GAM run on TaMo3S2Se4Te2 [P3m1, trigonal] finished: density of electronic states g(E) within roughly 0.4 eV on either side of the Fermi level = 0.287 states/eV per atom
r2SCAN+SOC run on BaIrPtO6 [P312], +1% biaxial strain in the (0001) plane finished: magnetic moment per atom = 0.28 μB per atom
DFT-PBEsol run on Ca2RuCu3O6 [C2/m, monoclinic] finished: density of electronic states g(E) within roughly 0.4 eV on either side of the Fermi level = 0.435 states/eV per atom, near-E_F spin polarization = 4.61 %, maximum atom-resolved spin moment = 1.284 μB
hybrid DFT (HSE06) run on vacancy-ordered double perovskite cesium hexabromotellurate(IV) [Fm-3m, cubic], +1.5% [001] uniaxial strain, lateral dimensions fixed finished: calculated energy band gap = 2.84 eV; vs observed: unstrained Cs2TeBr6 (Fm-3m): optical gap = 1.9 eV (powder, absorption edge)
DFT (r2SCAN) run on Ti6PdSe2 [P-62m, hexagonal] finished: bulk modulus B_0 = 142 GPa
PET-OMat-S (machine-learned potential) run on Ba3BiO [Pm-3m, cubic] finished: mean atomic volume = 33.5 Å^3/atom
DFT-PBEsol run on Hf4N3 [R-3m, rhombohedral], (0001) in-plane biaxial strain of -1.5% finished: density of electronic states g(E) within roughly 0.2 eV on either side of the Fermi level = 0.451 states/eV per atom, E_strained − E_unstrained = 9.336 meV atom⁻¹, ⟨σ_∥⟩ (tension positive) = -7.644 GPa
MACE-MPA-0 (machine-learned potential) run on Li2SOH2 [P1, triclinic], ordering with P1 symmetry, 58% of pairs unlike finished: G_VRH = 13.92 GPa, modulus of elasticity (Hill average) = 36.00 GPa, highest Gamma-point phonon wavenumber of the calculated cell = 3640 cm^-1, E − E(Pmn21 ordering) = 4.895 meV atom⁻¹, ν_H = 0.293, polycrystalline P-wave velocity = 5.672 km/s
DFT (LDA) run on In2SeS [P2_1/m, monoclinic] finished: ΔE_f = -0.54 eV per atom
HSE06+D3 run on SrAl2SnO6 [P-3m1, trigonal] finished: volumetric mass density = 4.991 g/cm³, mean nearest-neighbor separation = 1.913 Å, lattice constant a = 3.459 Å, unit-cell parameter c = 11.44 Å, avg. NN distance at the Sr site (6 neighbors) = 2.439 Å
LAK run on Ga3B2SbN3As3 [P31m, trigonal] (remark: doubtful: it includes the strain energy of another functional's geometry) finished: ΔE_f = 0.05 eV per atom
DFT (r2SCAN) run on Ti4VC2N3 [R3m, rhombohedral] finished: ΔE_f = -1.46 eV per atom
r2SCAN+rVV10 run on PbSnS2 [Amm2, orthorhombic], (001) in-plane biaxial strain of -1% finished: maximum first-shell bond length around tin = 2.526 Å, ε_zz (z normal to the (001) plane) = 0.482 %
HSE06+BSE run on C14H12N2O4 [P-1, triclinic], (001) in-plane biaxial strain of +1.6% finished: E_b (lowest direct exciton) = 2.713 eV
DFT (r2SCAN) run on YNi4SnAl2 [R-3m, rhombohedral] finished: calculated energy band gap = 0.00 eV
GW (G₀W₀@HSE06) run on In8P7Sb [P-4m2, tetragonal] finished: calculated minimum direct band gap = 1.076 eV
BLYP run on cadmium selenochromite (CdCr2Se4) [Fd-3m, cubic], cell parameters taken from CdCr2S4 finished: magnetic moment per atom = 0.85 μB per atom; vs observed: unstrained CdCr2Se4 (spinel, Fd-3m): saturation moment per atom = 0.771 μB (4 K)
BEEF-vdW run on SeO2 [P42/mnm] finished: mean atomic volume = 12.3 Å^3/atom; vs observed: SeO2 (P42/mbc): volume = 14.65 Å³/atom (173 K, diffraction)
DFT (LDA) run on SrMnSb2 [P4/nmm, tetragonal], +1.5% (001) biaxial strain, out-of-plane dimension fixed finished: magnetic moment per atom = 0.00 μB per atom
PBEsol+SOC run on NpNi2Ge2 [P4/mmm, tetragonal] finished: magnetic moment per atom = 0.01 μB per atom
MS1 run on rock-salt magnesium monosulfide [Fm-3m, cubic] finished: E − E_ZB = 16.03 meV atom⁻¹
DFT (r2SCAN) run on Sc6NiPt3Cu6 [P-6, hexagonal], P = 6 GPa finished: density of electronic states g(E) within roughly 0.4 eV on either side of the Fermi level = 0.636 states/eV per atom
DFT-PBEsol run on HfZrTi2C2N2 [C2/m, monoclinic] finished: calculated energy band gap = 0.00 eV
hybrid DFT (HSE06) run on Sc4AsP3S8Se8 [C2] finished: calculated minimum direct band gap = 1.777 eV, hole effective mass m_h* harmonically averaged over directions = 1.320 mₑ
rev-vdW-DF2 run on V2WS4Te2 [P3m1, trigonal], cell parameters taken from Ta2WS4Te2 finished: magnetic moment per atom = 0.17 μB per atom
LDA (VWN) run on dinickel boride (Ni2B) [I4/mcm, tetragonal], uniaxially strained by +0.5% along [001] finished: density of electronic states g(E) within roughly 0.2 eV on either side of the Fermi level = 0.606 states/eV per atom
SevenNet-0+D3(BJ) (machine-learned potential) run on Ga4Al3As7 [C2, monoclinic], ordering with C2 symmetry, 62% of pairs unlike finished: G_VRH = 29.84 GPa, modulus of elasticity (Hill average) = 78.16 GPa, ν_H = 0.310, theoretical Vickers hardness (H_v, empirical model) = 4.506 GPa, polycrystalline P-wave velocity = 4.854 km/s, transverse sound velocity v_t of the polycrystalline aggregate = 2.549 km/s
DFT-PBEsol run on Ir2Ni2GeSi [P4mm] finished: mean atomic volume = 12.6 Å^3/atom
BEEF-vdW run on NbMoAuAl5 [Pmm2] finished: mean atomic volume = 15.9 Å^3/atom
SG4 run on YPdAu4 [F-43m] finished: density of electronic states g(E) within roughly 0.2 eV on either side of the Fermi level = 0.528 states/eV per atom, ΔE relative to R3m = 58.08 meV atom⁻¹
DFT (r2SCAN) run on Mg2Cu3Si-type Mn2Co3Ge finished: lattice constant a = 4.769 Å, unit-cell parameter c = 7.793 Å, volumetric mass density = 7.773 g/cm³, mean nearest-neighbor separation = 2.468 Å, minimum first-shell coordination distance d_min of Mn = 2.769 Å, maximum first-shell bond length around manganese = 2.960 Å; vs observed: a = 4.803, c = 7.739 Å (X-ray diffraction)
r2SCAN+SOC run on MnCu3Zn4 [P4/mmm, tetragonal], (100) in-plane biaxial strain of -0.75% finished: density of electronic states g(E) within roughly 0.2 eV on either side of the Fermi level = 0.362 states/eV per atom, maximum atom-resolved spin moment = 3.345 μB, largest absolute orbital contribution to an atom's magnetic moment = 0.005 μB